Computed values

Crystal & Space group & Case & Functional & Remark & Computed E$_g$ [eV] & measured \\
\hline
Sr$_6$ZrSe$_8$ & Fm-3m, cubic & in the Ca$_6$ZrSe$_8$ lattice & DSH & - & 3.09 & - \\
Ca$_4$IrRhAg$_2$N$_2$ & I4/mmm, tetragonal & - & HSE06 & - & 0.00 & - \\
Al$_4$As$_3$Sb & Pmm2, orthorhombic & biaxially strained by -0.5% in the (001) plane & r2SCAN & - & 1.14 & - \\
CaAu$_4$Sb & F-43m, cubic & in the SrAu$_4$Sb lattice & HSE06 & - & 0.00 & - \\
LuNiZn4 & P-6m2 & - & HSE06 & - & 0.00 & - \\
Ga$_2$Al$_3$P$_3$N$_2$ & R3m, rhombohedral & - & HSE06 & - & 0.25 & - \\
In$_5$PAs$_4$ & I-4m2, tetragonal & biaxially strained by -1.2% in the (001) plane & LDA & - & 0.00 & - \\
Ba$_2$AgO$_2$F & R-3m, rhombohedral & - & PBEsol & - & 2.70 & - \\
PdIn & Pm-3m, cubic & +2.25% uniaxial strain parallel to [111] & HSE06 & - & 0.00 & unstrained PdIn (B2, Pm-3m): band gap 0 eV (a metal, no gap) \\
Mg6ZnO7 & Immm & - & HSE06 & - & 5.35 & - \\
V$_4$FeCo$_5$Al$_2$ & I4/mmm, tetragonal & - & AM05 & - & 0.00 & - \\
In3AlN3As & Cm & on the lattice of In3AlN3P & PBEsol & doubtful: the gap is so narrow that the bands may be crossed or inverted & 0.09 & - \\
HfTa & Fd-3m, cubic & in the HfW lattice & SCAN+rVV10 & - & 0.00 & - \\
monoclinic gallium oxide & - & -1.6% uniaxial strain parallel to [100] & PBE0 & - & 4.86 & unstrained Ga2O3 (monoclinic, C2/m): band gap 4.9 eV \\
1T-niobium ditelluride & P-3m1, trigonal & +0.75% uniaxial strain parallel to [11-20] & rVV10 & - & 0.00 & unstrained NbTe2 (C2/m): band gap 0 eV (a metal, no gap) \\
Cu$_2$CdSnSeTe$_3$ & Cm, monoclinic & +1.5% uniaxial strain parallel to [010] & HISS & - & 1.06 & - \\